1. Hf3 N1 Zn3 (111) (space group Fd-3m): r2SCAN E_surf 1.91 J/m^2
2. Bi3 Sb1 Se6 (10-17) (space group R3m): r2SCAN+rVV10 E_surf 0.45 J/m^2
3. Al1 Er1 Y1 (space group Pnma): r2SCAN incompressibility 59 GPa
4. C3 Cr2 Ta2 (0001) (space group R-3m), slab: large: BEEF-vdW, on RPBE's structures adsorption energy ΔE_O calculated with the BEEF-vdW functional -1.38 eV
5. Bi2 Ca1 O6 (space group P-31m): r2SCAN area fraction of {0001} facets in the Wulff shape 14.8 %
6. Sn5 Sr3 (space group Cmcm), interstitial Ni: r2SCAN Ni–host binding energy for a single guest atom -0.83 eV, excess volume of the cell with one added Ni atom over the pristine cell 24.6 Å3, change in total magnetization of the cell upon insertion of one Ni atom 0.00 μB
7. Ag4 Cd1 Ge2 S7 (space group Cc): r2SCANh volume per atom 22.7 A^3/atom [observed: volume = 22.37 Å³/atom (diffraction)]
8. Cu2 S2 Se2 Sn1 Zn1 (space group Pmn21): HSE06 with spin-orbit coupling calculated bandgap 1.04 eV
9. Ag1 Ga1 Se3 Zn1 (space group C2221): r2SCAN+rVV10 volume per atom 23.8 A^3/atom
10. Cs2 Li1 O4 V1 (space group Cmc21): r2SCAN volume per atom 18.9 A^3/atom [observed: volume = 19.02 Å³/atom (diffraction)]
11. Ga1 Ni2 O4 (100) (space group Fd-3m): the study of adsorption in BEEF-vdW (on RPBE's structures) standard deviation of the hydrogen adsorption energy over the BEEF-vdW ensemble 0.20 eV
12. Co1 Ho3 O6 (space group Cmc21): r2SCAN+rVV10 (remark: 4f moments left out; the magnetic order is undecided) maximum on-site magnetic moment 2.72 μB, magnetisation μ0M 0.36 T, min(E_non-FM) − EFM 2 meV per magnetic atom
13. ScMgNi2Ge2 (space group P21/m), no spin: r2SCAN volume per atom 15.1 A^3/atom
14. Mg2 N3 Nb1 (space group C2/m): HSE06 calculated minimum direct band gap 2.17 eV
15. N1 Sn2 Ti6 (space group P-3m1), ISPIN = 1: r2SCAN formation enthalpy -0.76 eV/atom
16. Re3 Ti1 (space group Immm): r2SCAN calculated bandgap 0.00 eV
17. N1 Rh2 Zr4 (111) (space group Fd-3m): r2SCAN E_surf 2.01 J/m^2
18. Mg1 S4 Zn3 (space group P-43m), Na-on-Zn substitution: r2SCAN, against HSE06's band edges defect acceptor level above the valence band edge 0.64 eV, depth ΔE of the deepest defect level from the closer of Ec and Ev 0.64 eV
19. Hf4 O32 Os1 Sr23 (space group Cmmm): r2SCAN formation enthalpy -3.02 eV/atom
20. As1 Mg1 P1 Sn1 (space group Cc): r2SCAN volumetric mass density 3.93 g cm⁻³, energy above the convex hull of competing phases 2 meV/atom, cohesive energy of the solid 3.22 eV/atom
21. As1 La1 Ni2 O6 (111) (space group P1): r2SCAN+U+rVV10 E_surf 1.22 J/m^2
22. B2 Co1 Fe2 (space group Cmmm): r2SCAN volume per atom 8.9 A^3/atom
23. B1 Ru1 Si1 (space group Pnma), ISPIN = 1: r2SCAN volumetric mass density 7.19 g cm⁻³, cohesive energy of the solid 5.81 eV/atom, Fermi-level density of states 0.108 per eV per atom
24. S1 Sn1 (space group Pnma): vdW-DF-cx work function difference ΔΦ between the two faces of a free-standing layer 0.00 eV